Simulation summary

HSE06 gives rhombohedral ordered PbGeS₀.₅Te₁.₅ in No. 160 ((0001) plane strained biaxially by +3.6%) a mean atomic volume of 30.2 Å3/atom.
HSE06 predicts that ThCr2Si2-type BaZn₂P₂ has a calculated VBM–CBM gap of 0.57 eV.
PBEsol gives orthorhombic In₃Al₂NSb₄ in No. 44 a heat of formation of -0.10 eV atom⁻¹.
r²SCAN gives trigonal VMoC in No. 157 a mass density of 7.575 g/cm3, a mean nearest-neighbor separation of 2.046 angstrom, a lattice parameter a of 5.104 angstrom, a length of lattice vector c of 4.632 angstrom and a mean V-site bond distance (CN = 3) of 2.022 angstrom.
r2SCAN+SOC gives Zr2VCrGe2 in Immm (remark: doubtful) a net magnetic moment μ of 0.10 Bohr magnetons per atom.
r²SCAN gives Ca2Si in Fm-3m (+1.5% uniaxial strain along [001]) a mean atomic volume of 31.0 Å3/atom.
PBEsol gives trigonal SiC in No. 156 a mean atomic volume of 10.3 Å3/atom. Experiment gives SiC (R3m) a volume of 10.35 Å³/atom (diffraction).
revTPSS gives RbScS2 in P63/mmc (remark: doubtful: it includes the strain energy of another functional's geometry) a heat of formation of -1.81 eV atom⁻¹.
r²SCAN gives In3GaAlAs5 in Cm a mass density of 5.198 g/cm3, a mean nearest-neighbor separation of 2.514 angstrom, a lattice parameter a of 21.77 angstrom, a cell parameter along the b axis of 4.187 angstrom, a length of lattice vector c of 5.944 angstrom and a lattice angle β of the conventional cell of 105.8 degrees.
LDA gives rhombohedral ordered Cd₀.₂₅Zn₀.₇₅Te in No. 160 a mean atomic volume of 28.8 Å3/atom.
PBEsol gives rhombohedral Mg₆HgO₇ in No. 166 a CBM effective mass of 0.59 mₑ.
HISS+SOC gives orthorhombic Sr₂MgBi₂ in No. 36 a calculated VBM–CBM gap of 0.66 eV.
HSE06 gives SrSe4 in C2/c (remark: doubtful: this method may have relaxed the cell to another structure than the given one) a calculated minimum direct energy gap of 1.859 eV.
PBEsol gives orthorhombic TiWRhGa in No. 44 an average DOS within approximately ±0.4 eV of the Fermi level of 1.208 states/eV per atom and a highest Γ-point phonon frequency of the simulation cell of 235.3 cm^-1.
r²SCAN predicts that tetragonal GaAl₄N₂P₃ in No. 119 ((001) plane strained biaxially by -2.4%) (remark: without LO-TO splitting) has a maximum zone-center phonon frequency (no LO-TO splitting) of 642 cm^-1.
HSE06 predicts that tetragonal ordered Hg₀.₅Mg₀.₅Se₀.₇₅Te₀.₂₅ in No. 115 ((100) plane strained biaxially by -0.8%) has a length of lattice vector c of 12.04 angstrom, a mass density of 5.832 g/cm3, a mean nearest-neighbor separation of 2.636 angstrom, a smallest first-neighbour distance of mercury of 2.681 angstrom, a d_max from Hg to its first coordination shell of 2.795 angstrom and an εzz (z normal to the (100) plane) of 0.741 %.
HSE06 gives monoclinic FrAgCu₂Se₂ in No. 12 ((010) in-plane biaxial strain of +2%, no out-of-plane cell relaxation) a calculated minimum direct energy gap of 2.744 eV.
PBEsol gives rhombohedral ordered Cd₀.₆Zn₀.₄S₀.₂Se₀.₈ in No. 160 (remark: doubtful) a mean high-frequency relative permittivity of 7.640 and a polarization-averaged long-wavelength refractive index of 2.764.
PBEsol predicts that rhombohedral ordered SnS₀.₂Se₀.₆Te₀.₂ in No. 160 has a heat of formation of -0.42 eV atom⁻¹.
PBEsol gives hexagonal Nb₃Co₂Mg₃ in No. 189 a lowest ω_opt(Γ) (< 0 if imaginary) of 92.41 cm^-1.
HSE06 gives monoclinic CaMnTe₂O₈ in No. 12 a mean atomic volume of 14.1 Å3/atom.
EAM (force field) predicts that tetragonal FePtCu₂ in No. 99 has a Hill shear modulus of 42.45 GPa, a VRH Young's modulus of 114.9 GPa, an elastic constant C11 of 197.7 GPa, an elastic constant C12 of 80.93 GPa, an elastic constant C13 of 122.1 GPa and an elastic constant C33 of 137.5 GPa.
BEEF-vdW gives orthorhombic Al₃PAsSb in No. 20 (P = 3 GPa) a mean atomic volume of 23.7 Å3/atom.
HSE06 gives tetragonal Nb₂WAu₂ in No. 139 a calculated VBM–CBM gap of 0.00 eV.